DFT results

Crystal	Symmetry	System	Functional	Remark	Formation energy [eV per atom]	expt.
tetragonal Cd3STe2	I4/mmm	-	r2SCAN	-	-0.45	-
monoclinic tin lanthanum tantalum oxide Sn2LaTaO6	C2/m	-	PBEsol	-	-2.37	-
cubic Er-Tb-Co-Pb compound Er3Tb5Co2Pb2	F-43m	-	PBE	-	-0.28	-
rhombohedral gallium aluminum selenide GaAlSe3	R-3	-	r2SCAN	-	-0.70	-
GeBiSbTe4	-	sheet	PBEsol	-	-0.10	-
hexagonal Zr-Ni-Cu compound ZrNiCu	P-62m	-	SevenNet-0 (machine-learned potential)	doubtful: it relaxed to a cell whose proportions differ from the given one's by over 8%	-0.35	-
tetragonal strontium scandium silicide SrSc2Si2	P4mm	-	PET-OMat-S (machine-learned potential)	-	-0.33	-
WC-type vanadium mononitride	-	-	TPSS	-	-1.24	VN (Fm-3m): formation enthalpy -52 kcal/mol, or -1.13 eV/atom (298 K)
hexagonal terbium manganese carbide Tb3Mn2C6	P6_3/m	-	PBE	-	-0.28	-
trigonal lanthanum lutetium oxide (LaLuO3)	P3m1	-	revTPSS	-	-3.49	-
AlB2-type niobium diboride	P6/mmm	-	SevenNet-l3i5 (machine-learned potential)	-	-0.70	formation enthalpy -181 kJ/mol (298 K, direct synthesis calorimetry)
zinc-blende NbN	F-43m	-	PBE	-	-0.74	NbN (hexagonal): formation enthalpy -56.8 kcal/mol, or -1.23 eV/atom
cubic hafnium niobium oxide Hf3NbO8	Pm-3m	-	PBE	doubtful: it includes the strain energy of another functional's geometry	-3.20	-
monoclinic nickel tin vanadium oxide NiSnV2O8	C2/m	-	LDA	doubtful: it includes the strain energy of another functional's geometry	-2.12	-
CaCoO2	P4/mmm	-	r2SCAN+rVV10	doubtful: it includes the strain energy of another functional's geometry	-2.16	-
MoReC2Te2	P2/m	-	r2SCAN+rVV10	doubtful: it includes the strain energy of another functional's geometry	0.82	-
trigonal Sc3YIn2Al3N9	P31m	-	LDA	doubtful: it includes the strain energy of another functional's geometry	-1.49	-
orthorhombic silver platinum silicide Ag3Pt3Si2	Pmmm	-	PBEsol	-	-0.11	-
rhombohedral In3AlP2Sb2	R3m	-	PBEsol	-	-0.09	-
rhombohedral Fe-Mn-Pt compound Fe5Mn3Pt2	R-3m	-	LAK	doubtful: it includes the strain energy of another functional's geometry	0.05	-
CSi5N8	I-4	-	PET-OMat-S+D3(BJ) (machine-learned potential)	-	-0.81	-
tetragonal Au-In compound Au3In4	I4/mmm	-	PET-OMat-S (machine-learned potential)	-	-0.12	-
monoclinic PtNi3SiGe3	Pm	-	r2SCAN	doubtful: it includes the strain energy of another functional's geometry	-0.35	-
monoclinic La2SiGeO7	Cm	-	MACE-MPA-0+D3(BJ) (machine-learned potential)	-	-3.10	-